Computed values

MgZn₃Se₄ (space group P-43m) / mBJ / directional harmonic mean hole mass ⟨1/m_h*⟩⁻¹: 0.465 m_0
ScTaO₄ (space group I-4m2), point defect F_O (next to 1 Sc and 2 Ta), 12.5% F doping / r²SCAN / unit-cell parameter a: 4.000 Å / c lattice constant: 10.16 Å / average nearest-neighbor distance at the 3-coordinate dopant site: 2.213 Å / relative variation of the volume per atom: 2.247 %
GdCl3 (space group P63/m), (0001) surface, 6.1 Å film / revPBE / net magnetization: 1.75 μB/atom
HfSTe, two-dimensional (2D) nanosheet / PBEsol / ω_max(Γ) of the simulation cell: 293.6 cm^-1
MgPbO₂ (100) surface (space group P4/nmm), 9.6 Å thick layer / HSE06+D3(BJ) / IP: 5.69 eV
HfZrTi₂Si₈ (space group Cm) / PBEsol / electronic DOS in a window of about ±0.4 eV centered on the Fermi energy: 0.277 states/eV per atom
TaNi₂ (space group I4/mmm), point defect Ti_Ta, 20% Ti doping / r²SCAN / electronic DOS in a window of about ±0.4 eV centered on the Fermi energy: 0.420 states/eV per atom
NbW₂MoS₈ (space group P-6m2), neutral point defect v_S (site 3 of 4), 36-atom simulation cell, with respect to the elemental phases / LDA (remark: doubtful: it includes the strain energy of another functional's geometry) / formation energy: 3.89 eV
TiMo (space group Pm-3m), V substituting for Mo, 1 in 16 / PBEsol / substitution energy: 0.22 eV
CoSi₂ (space group R-3m), point defect Pt_Co, -1% (111) epitaxial strain, dopant fraction 1/8 / PBEsol / electronic DOS in a window of about ±0.4 eV centered on the Fermi energy: 0.312 states/eV per atom
GeSi₉ (space group Cm), neutral point defect Ge_Si (site 2 of 9), supercell of 30 atoms / r²SCAN / mean radial displacement of the defect's first coordination shell (positive outward): 0.034 Å / maximum atomic displacement in the host lattice: 0.035 Å
La2YScO6 (space group Pm) / PBEsol (remark: doubtful: it includes the strain energy of another functional's geometry) / ΔE_mix vs. P21/m LaYO₃ and P21/m LaScO₃: 42.70 meV per atom
GeBi2Se2Te2 (space group R3m), sheet, 1 layer / rev-vdW-DF2 / formation energy per atom: -0.21 eV per atom
Al3BAs4 (space group R3m), (11-20) surface, 7.7 Å film / HSE06 / electron affinity (EA): 4.04 eV
SiGe (space group Imm2), (100) surface, 3.9 Å film, hydrogen-capped / HSE06@PBE / calculated lowest direct band-gap energy E_dir: 2.861 eV
SnGe₂SeTe₂ (space group P3m1), point defect Sb_Se, 1 of 4 replaced / optB88-vdW / calculated largest gap near E_F: 0.385 eV / calculated energy gap between occupied and unoccupied states: 0.000 eV
Ga₃P₂As (space group P3m1) / HSE06@PBE / calculated largest gap near E_F: 2.037 eV / calculated energy gap between occupied and unoccupied states: 2.037 eV
Bi3AsAl4O12 (space group R3m) / PBE / volume: 11.6 Å3/atom
LaTaN2O (space group Fmmm) / WC / calculated lowest direct band-gap energy E_dir: 0.773 eV [lab value: LaTaN2O (alloy, Imma): band gap 2.0 eV (optical measurement)]
Mn₂PtNi₉ (space group Cmmm) / LDA (remark: doubtful: it includes the strain energy of another functional's geometry) / formation energy per atom: -0.02 eV per atom
Sr, (311) surface slab, ~8 Å thick, outermost Sr replaced by Cs / PBE / electron work function: 2.07 eV
MnNiAs (space group F-43m), (110) surface, 10.0 Å film / SevenNet-0 (machine-learned potential) / specific surface energy: 1.15 J/m^2
Zr₂Au (101) surface (space group I4/mmm), 12.6 Å thick layer / PBEsol / average nearest-neighbour interatomic distance: 2.930 Å / film thickness t from the outermost nuclear positions: 11.14 Å / shortest interatomic distance: 2.896 Å
2H-SnS₂ (space group P-3m1), two-dimensional (2D) nanosheet, 4-layer slab / PBE+D2 / calculated VBM–CBM gap: 1.40 eV [lab value: SnS2 (P-3m1): band gap 2.27 eV (monolayer)]
rhombohedral MoS₂, two-dimensional (2D) nanosheet, 1 monolayer / r²SCAN / IP: 6.14 eV [lab value: MoS2 (2H monolayer, P63/mmc): ionisation energy 6.02 eV (monolayer, UPS)]
Cs₂O (11-20) surface (space group R-3m), 10.7 Å thick layer / HSE06 / calculated lowest direct band-gap energy E_dir: 1.387 eV [lab value: bulk Cs2O (R-3m): smallest direct gap 2.2 eV (powder, 4.2 K, optical absorption)]
HfTaC2 (space group P-4m2) / MS2 (remark: doubtful: it includes the strain energy of another functional's geometry) / ΔE_mix vs. F-43m HfC and F-43m TaC: -34.45 meV per atom
TiV₃O₈ (space group Immm) / r²SCAN / electronic DOS in a window of about ±0.4 eV centered on the Fermi energy: 0.442 states/eV per atom / spin polarisation of the electronic states near the Fermi level: 99.79 % / maximum local spin moment: 0.879 μ_B
MgZnSSe (space group P3m1) / PBEsol / B_0: 60 GPa
SrGaAl₂Si (space group P-3m1), point defect Sn_Ga, 1 of 8 replaced / r²SCAN / electronic DOS in a window of about ±0.4 eV centered on the Fermi energy: 0.291 states/eV per atom
ScAl2InN4 (space group Cm) / PBE / volume: 10.5 Å3/atom
Hf₂PtNiGe₂ (11-20) surface (space group R3m), 4.2 Å thick layer / PBEsol / IP: 4.14 eV